Simulation summary

Rb2Li4PSb (Pmm2); HSE; ρ<sub>calc</sub>: 2.764 g/cm3; average nearest-neighbor distance ⟨d<sub>NN</sub>⟩: 2.765 Å; unit-cell parameter a: 4.543 Å; lattice constant b: 7.063 Å; lattice parameter c: 6.580 Å; average first-shell bond length around the Rb site: 3.932 Å
Al<sub>3</sub>InAsP<sub>3</sub> (#38); r²SCAN; ρ<sub>calc</sub>: 3.381 g/cm3; average nearest-neighbor distance ⟨d<sub>NN</sub>⟩: 2.415 Å; unit-cell parameter a: 3.975 Å; lattice constant b: 7.981 Å; lattice parameter c: 11.26 Å; avg. NN distance at the P site (4 neighbors): 2.427 Å
cubic GaFeMn<sub>2</sub>, under biaxial strain of -3% in the (001) plane; r²SCAN (remark: doubtful); ρ<sub>calc</sub>: 7.876 g/cm3; average nearest-neighbor distance ⟨d<sub>NN</sub>⟩: 2.530 Å; minimum first-shell distance around Mn: 2.530 Å; maximum distance from Mn to its first-shell neighbors: 2.530 Å; out-of-plane strain ε<sub>⊥</sub> for the (001) orientation: 5.722 %
Cu<sub>2</sub>Sc<sub>2</sub>Sr<sub>3</sub>O<sub>5</sub>S<sub>2</sub> (#139); HSE; ρ<sub>calc</sub>: 4.810 g/cm3; average nearest-neighbor distance ⟨d<sub>NN</sub>⟩: 2.273 Å; unit-cell parameter a: 4.067 Å; lattice parameter c: 26.04 Å; avg. NN distance at the S site (4 neighbors): 2.441 Å [experimental value: a = 4.076, c = 25.985 Å (diffraction)]
GaAsSiTe (#156); r²SCAN+D3(BJ); ρ<sub>calc</sub>: 4.763 g/cm3; average nearest-neighbor distance ⟨d<sub>NN</sub>⟩: 2.448 Å; unit-cell parameter a: 3.859 Å; lattice parameter c: 8.119 Å; avg. NN distance at the Te site (3 neighbors): 2.600 Å
Nb<sub>3</sub>Ni intermetallic (#223); r²SCAN; ρ<sub>calc</sub>: 8.616 g/cm3; average nearest-neighbor distance ⟨d<sub>NN</sub>⟩: 2.608 Å; unit-cell parameter a: 5.066 Å; avg. NN distance at the Ni site (12 neighbors): 2.832 Å
strontium phosphide Sr<sub>3</sub>P<sub>2</sub> (#164); GGA-PBEsol; ρ<sub>calc</sub>: 3.646 g/cm3; average nearest-neighbor distance ⟨d<sub>NN</sub>⟩: 3.060 Å; unit-cell parameter a: 5.090 Å; lattice parameter c: 6.595 Å; average first-shell bond length around the Sr site: 3.132 Å [experimental value: Sr3P2 (phase not stated): density 2.68 g/cm³]
YScGa intermetallic (#129); r²SCAN; ρ<sub>calc</sub>: 4.680 g/cm3; average nearest-neighbor distance ⟨d<sub>NN</sub>⟩: 2.981 Å; unit-cell parameter a: 4.279 Å; lattice parameter c: 7.888 Å; avg. NN distance at the Ga site (9 neighbors): 3.036 Å
SiGe (#38); GGA-PBEsol; ρ<sub>calc</sub>: 3.926 g/cm3; average nearest-neighbor distance ⟨d<sub>NN</sub>⟩: 2.390 Å; unit-cell parameter a: 3.922 Å; lattice constant b: 7.840 Å; lattice parameter c: 11.08 Å; avg. NN distance at the Ge site (4 neighbors): 2.413 Å
KSbO<sub>2</sub> (#15); HSE; ρ<sub>calc</sub>: 4.105 g/cm3; average nearest-neighbor distance ⟨d<sub>NN</sub>⟩: 2.146 Å; unit-cell parameter a: 7.909 Å; lattice parameter c: 5.583 Å; cell angle beta (conventional cell): 125.1 degrees; avg. NN distance at the K site (6 neighbors): 2.900 Å
silver chromium bismuth bromide AgCr<sub>2</sub>BiBr<sub>8</sub> (#97); HSE (remark: not the ground state); ρ<sub>calc</sub>: 5.178 g/cm3; average nearest-neighbor distance ⟨d<sub>NN</sub>⟩: 2.621 Å; unit-cell parameter a: 7.118 Å; lattice parameter c: 13.42 Å; average first-shell bond length around the Br site: 2.533 Å
TaW<sub>3</sub>Se<sub>4</sub>Te<sub>4</sub> (#25); r²SCAN+rVV10; ρ<sub>calc</sub>: 9.104 g/cm3; average nearest-neighbor distance ⟨d<sub>NN</sub>⟩: 2.601 Å; unit-cell parameter a: 3.460 Å; lattice constant b: 13.69 Å; lattice parameter c: 6.002 Å; avg. NN distance at the Ta site (6 neighbors): 2.645 Å
YLi<sub>4</sub>Ag intermetallic (#216); r²SCAN; ρ<sub>calc</sub>: 3.311 g/cm3; average nearest-neighbor distance ⟨d<sub>NN</sub>⟩: 2.827 Å; unit-cell parameter a: 7.666 Å; avg. NN distance at the Li site (6 neighbors): 2.710 Å
In<sub>6</sub>P<sub>3</sub>AsSb<sub>2</sub> (#156); r²SCAN; ρ<sub>calc</sub>: 5.206 g/cm3; average nearest-neighbor distance ⟨d<sub>NN</sub>⟩: 2.619 Å; unit-cell parameter a: 4.351 Å; lattice parameter c: 21.41 Å; avg. NN distance at the In site (4 neighbors): 2.671 Å
tungsten molybdenum carbide WMoC<sub>2</sub> (#174); r²SCAN; ρ<sub>calc</sub>: 11.40 g/cm3; average nearest-neighbor distance ⟨d<sub>NN</sub>⟩: 2.056 Å; unit-cell parameter a: 5.194 Å; lattice parameter c: 5.684 Å; average first-shell bond length around the Mo site: 2.081 Å
In2Al2SSe3 (Cm); HSE06+D3; ρ<sub>calc</sub>: 4.293 g/cm3; average nearest-neighbor distance ⟨d<sub>NN</sub>⟩: 2.433 Å; unit-cell parameter a: 17.11 Å; lattice constant b: 3.799 Å; lattice parameter c: 6.635 Å; cell angle beta (conventional cell): 97.55 degrees
lithium indium carbide LiInC (#216); r²SCAN; ρ<sub>calc</sub>: 5.720 g/cm3; average nearest-neighbor distance ⟨d<sub>NN</sub>⟩: 2.328 Å; unit-cell parameter a: 5.375 Å; avg. NN distance at the In site (4 neighbors): 2.328 Å
ZnLiNaSeS (#8); GGA-PBEsol; ρ<sub>calc</sub>: 3.567 g/cm3; average nearest-neighbor distance ⟨d<sub>NN</sub>⟩: 2.473 Å; unit-cell parameter a: 15.42 Å; lattice constant b: 4.011 Å; lattice parameter c: 6.952 Å; cell angle beta (conventional cell): 116.7 degrees
In<sub>2</sub>Cu<sub>2</sub>STe<sub>2</sub>Se (#1); r²SCAN; ρ<sub>calc</sub>: 5.696 g/cm3; average nearest-neighbor distance ⟨d<sub>NN</sub>⟩: 2.443 Å; unit-cell parameter a: 5.942 Å; lattice constant b: 5.946 Å; lattice parameter c: 7.295 Å; mean bond length at the Se site for 4-fold coordination: 2.541 Å
TiNb<sub>3</sub>Ru intermetallic (#160); r²SCAN; ρ<sub>calc</sub>: 8.535 g/cm3; average nearest-neighbor distance ⟨d<sub>NN</sub>⟩: 2.710 Å; unit-cell parameter a: 4.572 Å; lattice parameter c: 13.79 Å; mean bond length at the Ti site for 4-fold coordination: 2.723 Å; mean bond length at the Nb site for 4-fold coordination: 2.763 Å
Zn<sub>2</sub>Sn<sub>2</sub>SeTe<sub>3</sub> (#160); r²SCAN+rVV10; ρ<sub>calc</sub>: 6.036 g/cm3; average nearest-neighbor distance ⟨d<sub>NN</sub>⟩: 2.757 Å; unit-cell parameter a: 4.242 Å; lattice parameter c: 43.97 Å; avg. NN distance at the Zn site (6 neighbors): 3.000 Å
Hg<sub>2</sub>Mg<sub>2</sub>SSe<sub>3</sub> (#156); HSE; ρ<sub>calc</sub>: 5.523 g/cm3; average nearest-neighbor distance ⟨d<sub>NN</sub>⟩: 2.567 Å; unit-cell parameter a: 4.256 Å; lattice parameter c: 13.78 Å; avg. NN distance at the Hg site (4 neighbors): 2.630 Å
PbCa<sub>2</sub>SrTe<sub>2</sub>Se<sub>2</sub> (#10); r²SCAN; ρ<sub>calc</sub>: 5.184 g/cm3; average nearest-neighbor distance ⟨d<sub>NN</sub>⟩: 3.128 Å; unit-cell parameter a: 7.715 Å; lattice constant b: 4.470 Å; lattice parameter c: 7.751 Å; cell angle beta (conventional cell): 109.2 degrees
AlGa<sub>2</sub>Sb<sub>2</sub>As (#44); r²SCAN; ρ<sub>calc</sub>: 5.008 g/cm3; average nearest-neighbor distance ⟨d<sub>NN</sub>⟩: 2.530 Å; unit-cell parameter a: 4.233 Å; lattice constant b: 12.70 Å; lattice parameter c: 5.980 Å; avg. NN distance at the Sb site (4 neighbors): 2.647 Å